At the r2SCAN level, Hf₂Zn₃Zr₂ (P6/mmm) shows a volume of 18.5 A^3/atom.
At the r²SCAN+rVV10 level, aluminium trichloride (P2₁/c) shows a volume of 26.5 A^3/atom. Experiment gives AlCl3 (C2/m) a volume of 22.09 Å³/atom (diffraction).
According to r2SCAN, Bi₂MnO₆Sr₂ (Imm2) has a volume of 16.0 A^3/atom.
According to r²SCAN+rVV10, AgNbO3 (Pm-3m) has a volume of 12.3 A^3/atom. Measurements on AgNbO3 (Pbcm) find a volume of 12.15 Å³/atom (292 K, diffraction).
According to PBE, terlinguaite (ClHg₂O) has a volume of 21.9 A^3/atom. In the lab, it shows a volume of 20.13 Å³/atom (diffraction).
According to r2SCAN, Pd₅SeZn (P4/mmm) has a volume of 15.6 A^3/atom.
According to r2SCAN, BCuS₃Zn (C222₁) has a volume of 15.8 A^3/atom.
According to r2SCAN, MnFe3CoB5 (P21/m) has a volume of 8.0 A^3/atom.
According to r²SCAN+rVV10, cubic perovskite caesium calcium chloride (Pm3̄m) has a volume of 30.9 A^3/atom.
According to r2SCAN, PbGd4Se3 (I4/mmm) has a volume of 26.7 A^3/atom.
At the r2SCAN level, SrCuO2 (Cmcm) shows a volume of 14.2 A^3/atom.
According to r²SCAN+rVV10, DyLuS₃ (R32) has a volume of 24.3 A^3/atom.